First-principles data

## rhombohedral IrCo3Si4 in R3, #146
PET-OMat-S (machine-learned potential) results
B0: 220 GPa

## zinc blende InN
r2SCAN+rVV10 results
modulus of rigidity (Hill average): 53.17 GPa
E_Hill: 141.8 GPa
C11: 178.9 GPa
C12: 124.1 GPa
C44: 82.68 GPa
VRH Poisson's ratio: 0.334

## rhombohedral perovskite CsGeBr3
GW (G0W0 from PBE) results
calculated minimum direct energy gap: 2.437 eV

## TaVO5 in C2/m
HSE03 results
calculated minimum direct energy gap: 2.642 eV

## ε-TiH2 in I4/mmm
r2SCAN meta-GGA results
θD^el: 383.9 K

## L10-ordered FePt, (110) in-plane biaxial strain of -3%
MEAM (force field) results
remark: not the ground state
strain energy per atom: 16.66 meV atom⁻¹
mean in-plane stress σ∥ (positive = tensile): -7.273 GPa

## orthorhombic Ga4PAs3 in Amm2, #38, (001) in-plane biaxial strain of -1.5%
PBEsol+SOC results
average electron effective mass: 0.06 mₑ
expt.: GaP0.25As0.75 (alloy, F-43m): electron mass = 0.15 m_e (5.7e+18 carriers per cm³, 300 K, n-type, reflectivity and Faraday rotation)

## monoclinic PdTiTe2S2 in P2/m, #10
DFT (PBEsol) results
atomic volume: 21.3 Å³/atom

## 2H-Ag, under biaxial strain of -3.6% in the (0001) plane, other dimensions fixed
EAM (force field) results
remark: without LO-TO splitting
highest optical phonon frequency at Γ: 194 cm⁻¹

## rhombohedral Zn3MgO4 in R3m, #160, uniaxial strain ∥ [1-100]: +2%
DFT (PBEsol) results
atomic volume: 11.9 Å³/atom

## rhombohedral Sc2GaInN4 in R3m, #160
CHGNet 0.3.0 (machine-learned potential) results
atomic volume: 14.3 Å³/atom

## CuAlO2 in P3m1
DFT-LDA results
atomic volume: 10.6 Å³/atom
expt.: CuAlO2 (R-3m): volume = 10.04 Å³/atom (diffraction)

## hexagonal HfSiC2 in P63mc, #186, at 5 GPa
DFT (PBEsol) results
atomic volume: 12.6 Å³/atom

## trigonal Mg2CaSb2 in P-3m1, #164, lattice fixed to that of CaMg2Bi2
DFT (PBE) results
B0: 31 GPa

## monoclinic SiMo4Ge7 in Pm, #6, (001) in-plane biaxial strain of +1%
DFT (PBE) results
atomic volume: 16.1 Å³/atom

## FeAsS in P21/c
DFT (PBEsol) results
average electron effective mass: 2.66 mₑ

## monoclinic AlSr4SbO8 in C2/m, #12
DFT (PBE) results
formation energy: -2.56 eV atom⁻¹

## orthorhombic NiCoF4 in Cmmm, #65
LAK results
net spin moment: 0.17 μB/atom

## trigonal Sn3SiGe4 in P3m1, #156, (11-20) in-plane biaxial strain of -1.2%
optB88-vdW results
atomic volume: 27.9 Å³/atom

## rhombohedral HgPb3Se4 in R-3m, #166
r2SCAN meta-GGA results
atomic volume: 27.9 Å³/atom

## tetragonal SnPdCu in I4/mmm, #139
DFT (PBE) results
atomic volume: 17.2 Å³/atom

## Ca2MgPbGe2 in P-4m2, -1.2% biaxial strain in the (110) plane
DFT (PBE) results
out-of-plane strain ε⊥ for the (110) orientation: 0.652 %

## Ba3GeTe4 in Pm-3m
MACE-MPA-0 (machine-learned potential) results
B0: 27 GPa

## tetragonal SnZrBa2O6 in P4/mmm, #123
rigid-ion Morse (force field) results
atomic volume: 14.4 Å³/atom

## tetragonal AgLi3Cl3Br in I4mm, #107, uniaxial strain ∥ [110]: +2%
PBE+D3 results
calculated VBM–CBM gap: 2.05 eV

## cubic Ni3CdO4 in Pm-3m, #221, uniaxial strain ∥ [111]: +1%
DFT (PBE) results
calculated VBM–CBM gap: 0.00 eV

## tetragonal TiZrSr2O6 in I4/m, #87, uniaxial strain ∥ [110]: -1.5%
r2SCAN meta-GGA results
c lattice constant: 8.147 Å
volumetric mass density: 5.307 g cm⁻³
mean nearest-neighbour (NN) spacing: 2.101 Å
shortest bond length from Ti to its first coordination sphere: 1.939 Å
distance from titanium to the furthest atom in its first coordination sphere: 1.982 Å
mean transverse normal strain: 0.314 %

## monoclinic Pb6SSe3Te2 in Pm, #6, uniaxial strain ∥ [001]: +1.5%
PET-OMat-S (machine-learned potential) results
atomic volume: 31.4 Å³/atom

## tetragonal NbTiSn2O6 in P4/mmm, #123
DFT (PBEsol) results
formation energy: -2.19 eV atom⁻¹

## FeCoNi2B4 in Pm, -3.6% uniaxial strain along [100]
DFT (PBE) results
distance from boron to the furthest atom in its first coordination sphere: 1.810 Å
mean transverse normal strain: 1.234 %

## tetragonal GeSi4C5 in I-4, #82, uniaxial strain ∥ [110]: -2%
DFT (PBEsol) results
c lattice constant: 4.437 Å
volumetric mass density: 3.849 g cm⁻³
mean nearest-neighbour (NN) spacing: 1.887 Å
shortest bond length from C to its first coordination sphere: 1.875 Å
distance from carbon to the furthest atom in its first coordination sphere: 1.976 Å
mean transverse normal strain: 0.434 %

## monoclinic AlGa3P3As in Cm, #8
DFT (PBE) results
atomic volume: 21.5 Å³/atom